C44: calculated and measured

γ-Ni2SiO4
- calculated, PBE0: 109 GPa
- calculated, DFT-PBEsol: 83.74 GPa
- calculated, DFT (r2SCAN): 104 GPa
- calculated, rVV10: 84.2 GPa
- calculated, DFT-PBE: 84.3 GPa
- experiment: 106 GPa (single crystal, 293 K, Brillouin spectroscopy)

Ag2(NH3)4SO4 (P-421c)
- calculated, r2SCAN+rVV10 and r2SCAN: 10.2 GPa
- calculated, r2SCAN+rVV10: 10.3 GPa
- experiment: 7.9 GPa (single crystal, 293 K)

CsNiCl3 (P63/mmc)
- calculated, r2SCAN+U+rVV10: 8.1 GPa
- calculated, r2SCAN+rVV10: 8.28 GPa
- calculated, DFT-PBE: 3.26 GPa
- calculated, PET-OMat-S (machine-learned potential): 2.67 GPa
- experiment: 6 GPa (295 K, ultrasonic phase comparison)

trigonal Te (P3121)
- calculated, DFT (r2SCAN): 24.13 GPa
- calculated, r2SCAN+rVV10: 32.53 GPa
- calculated, PET-MAD-S 1.6 (machine-learned potential): 22.63 GPa
- calculated, DFT-PBEsol: 45.66 GPa
- calculated, DFT (LDA): 49.14 GPa
- experiment: 30.94 GPa (trigonal, single crystal, 298 K)
- experiment: 32.7 GPa (single crystal)
- experiment: 31 GPa